First-principles data

[PBE] IrAl in #62: density of states within about 0.2 eV of the Fermi level = 0.457 states/eV per atom
[PBE] cubic perovskite strontium cobaltite in #221, -2.4% (001) biaxial strain, out-of-plane dimension fixed: density of states within about 0.2 eV of the Fermi level = 0.656 states/eV per atom, spin polarisation near the Fermi level = -75.54 %, largest spin moment on one atom = 1.798 μB, energy relative to the unstrained cell = 14.28 meV/atom, mean in-plane stress, positive in tension = -9.164 GPa; vs observed: SrCoO3 (cubic perovskite, Pm-3m): ordered moment 2.5 μB (single crystal, for Co, high-pressure synthesis)
[LDA] TiSSe in #156: density of states within about 0.2 eV of the Fermi level = 0.307 states/eV per atom
[LDA] Si4GeCSn2 in #8, +0.75% (001) biaxial strain: density of states within about 0.2 eV of the Fermi level = 0.090 states/eV per atom, energy relative to the unstrained cell = 1.127 meV/atom, mean in-plane stress, positive in tension = 1.227 GPa
[WC] RuCoNi in #156, +1% (0001) biaxial strain: density of states within about 0.2 eV of the Fermi level = 1.450 states/eV per atom, mean Fermi velocity = 2.963 10⁵ m/s, spin polarisation near the Fermi level = -19.27 %, largest spin moment on one atom = 1.365 μB
[rev-vdW-DF2] Ga4O in P-43m: density of states within about 0.2 eV of the Fermi level = 0.640 states/eV per atom
[r2SCAN] cubic perovskite lanthanum titanium trioxide, +2.4% (001) biaxial strain, out-of-plane dimension fixed: density of states within about 0.2 eV of the Fermi level = 0.439 states/eV per atom, energy relative to the unstrained cell = 17.69 meV/atom, mean in-plane stress, positive in tension = 9.571 GPa
[LAK] In2GaN2Sb in #156 (remark: doubtful): density of states within about 0.2 eV of the Fermi level = 0.219 states/eV per atom
[r2SCAN+rVV10] NbW3 in #10: density of states within about 0.2 eV of the Fermi level = 0.345 states/eV per atom, mean Fermi velocity = 8.059 10⁵ m/s
[WC] Cu7Zn in #10, -3% uniaxial strain parallel to [100]: density of states within about 0.2 eV of the Fermi level = 0.320 states/eV per atom
[PBEsol] IrCu2NiAl4 in Pmm2: density of states within about 0.2 eV of the Fermi level = 0.327 states/eV per atom
[PBEsol] simple cubic bismuth: density of states within about 0.2 eV of the Fermi level = 0.566 states/eV per atom, mean Fermi velocity = 16.36 10⁵ m/s
[RPBE] RuCo2Ni3Si3 in #38, using the RuPd2Ni3Si3 cell parameters: density of states within about 0.2 eV of the Fermi level = 0.820 states/eV per atom, spin polarisation near the Fermi level = -31.70 %, largest spin moment on one atom = 0.866 μB
[optB88-vdW] PbGe in #216, using the SnGe cell parameters: density of states within about 0.2 eV of the Fermi level = 0.131 states/eV per atom
[PBE] NiSi (nickel monosilicide) in #59, +1.5% (001) biaxial strain, out-of-plane dimension fixed: density of states within about 0.2 eV of the Fermi level = 0.304 states/eV per atom, mean Fermi velocity = 5.670 10⁵ m/s, energy relative to the unstrained cell = 5.704 meV/atom, mean in-plane stress, positive in tension = 5.148 GPa
[LDA] TlInP2 in #123: density of states within about 0.2 eV of the Fermi level = 0.368 states/eV per atom, mean Fermi velocity = 8.620 10⁵ m/s
[PBEsol] FeAuNi2 in #51: density of states within about 0.2 eV of the Fermi level = 0.931 states/eV per atom, spin polarisation near the Fermi level = -64.35 %, largest spin moment on one atom = 2.947 μB
[LDA] Hf3Co3GeSi2 in #174: density of states within about 0.2 eV of the Fermi level = 0.657 states/eV per atom
[WC] CoPd3 in #123, using the CoNi3 cell parameters: density of states within about 0.2 eV of the Fermi level = 1.262 states/eV per atom, mean Fermi velocity = 2.941 10⁵ m/s, spin polarisation near the Fermi level = -13.76 %, largest spin moment on one atom = 1.039 μB; vs observed: unstrained CoPd3 (alloy, Fm-3m): ordered moment 2 μB (for Co, neutron diffuse scattering)
[rSCAN] BaNbO3 in #221, P = 20 GPa: density of states within about 0.2 eV of the Fermi level = 0.219 states/eV per atom
[LAK] BaLaSn2O6 in #155: density of states within about 0.2 eV of the Fermi level = 0.101 states/eV per atom
[SCAN] Cu2AsCl in #156: density of states within about 0.2 eV of the Fermi level = 0.356 states/eV per atom, mean Fermi velocity = 5.148 10⁵ m/s
[rev-vdW-DF2] TaVS5 in #107, P = 6 GPa: density of states within about 0.2 eV of the Fermi level = 0.505 states/eV per atom
[LDA] K2MnCoF6 in #123, +2.4% uniaxial strain parallel to [100] (remark: not the ground state): density of states within about 0.2 eV of the Fermi level = 0.562 states/eV per atom, spin polarisation near the Fermi level = -69.64 %, largest spin moment on one atom = 4.412 μB